Simulation summary

TlHgCl3 (Pnma)
functional: revPBE+D3
remark: D3 may have made this false
calculated least direct gap: 2.83 eV
measured: band gap = 2.74 eV (single crystal, 292 K, optical absorption edge)

chalcopyrite AgInS2 (I-42d)
functional: HSEsol
calculated least direct gap: 1.40 eV
measured: band gap = 1.87 eV (chalcopyrite, 300 K)

RbSb (P2_12_12_1)
functional: HSE06, corrected for spin-orbit coupling
calculated least direct gap: 1.05 eV
measured: band gap = 0.88 eV

orthorhombic LaScO3 (Pnma)
functional: PBE0
calculated least direct gap: 6.63 eV
measured: band gap = 6.0 eV (onset of optical conductivity)